Zr2GeSiO8 (I-4, No. 82) by PBEsol (remark: doubtful: it includes the strain energy of another functional's geometry) -> formation energy -2.9 eV per atom
Sb2Te3 (R-3m, No. 166), +1.5% uniaxial strain along [11-20] by PET-OMat-S+D3(BJ) (machine-learned potential) -> strain energy E_s 0.706 meV atom⁻¹, uniaxial tensile stress (negative in compression) 0.433 GPa
rutile GeO2 (P42/mnm, No. 136) by HSE06 -> calculated direct band gap 3.737 eV; vs measured: band gap = 4.68 eV (rutile, 10 K, optical absorption)
LaIr2Si2 (P4/nmm), -1% uniaxial strain along [001] by optB88-vdW (remark: doubtful) -> electronic DOS in a window of about ±0.2 eV centered on the Fermi energy 0.573 states/eV per atom
Cd6Se5Te (Cm, No. 8), +0.8% biaxial strain in the (100) plane by LDA (remark: doubtful: the gap is so narrow that the bands may be inverted) -> electron effective mass 0.04 m0
PbGeSSe (Pmc21, No. 26), -0.5% biaxial strain in the (010) plane by PW91 -> harmonic mean of the directional hole effective masses 0.498 m0
NbN (I41md, No. 109) by LDA -> lowest ω_opt(Γ) (< 0 if imaginary) 226.5 cm⁻¹
Mo4Te7S (Cm, No. 8) by HSE06@PBE -> calculated direct band gap 1.240 eV
W4N3 (I4/mmm, No. 139), at 2 GPa by r2SCAN -> volume per atom 11 Å³/atom
NbVMo2S8 (P-6m2, No. 187) by rVV10 -> crystallographic density D_x 4.374 g/cc, mean NN distance 2.440 Å, lattice parameter along the a axis 3.256 Å, unit-cell parameter c 24.48 Å, mean bond length between the V site and its 6 nearest neighbours 2.394 Å
CaB6 (Pm-3m, No. 221) by r2SCAN -> aggregate compressional wave velocity V_P 10.62 km/s, S-wave velocity of the polycrystalline material 6.128 km/s, Debye temperature from elastic constants 935.9 K; vs measured: Debye temperature = 700 K (diffraction, x-ray)
Hf3MoC2N2 (P4mm, No. 99) by MACE-MPA-0 (machine-learned potential) -> G_H 148.1 GPa, VRH-averaged elastic modulus E 378.1 GPa, C11 501.2 GPa, C12 212.4 GPa, C13 157.3 GPa, C33 484.3 GPa
CdIn4As4S (R3m, No. 160) by LDA (remark: doubtful: it includes the strain energy of another functional's geometry) -> formation energy -0.3 eV per atom
W2CoPt (Pmm2, No. 25), at 2 GPa by r2SCAN -> longest Co–X distance (X = first-shell neighbor) 2.803 Å, relative volume variation -0.640 %
HgGeSe2 (Pmn21, No. 31), +1.2% biaxial strain in the (001) plane by PBEsol (remark: doubtful) -> harmonic mean of the directional hole effective masses 0.485 m0
type-VIII clathrate Si, +2.4% uniaxial strain along [001] by Stillinger-Weber (force field) -> strain energy E_s 4.200 meV atom⁻¹, uniaxial tensile stress (negative in compression) 2.479 GPa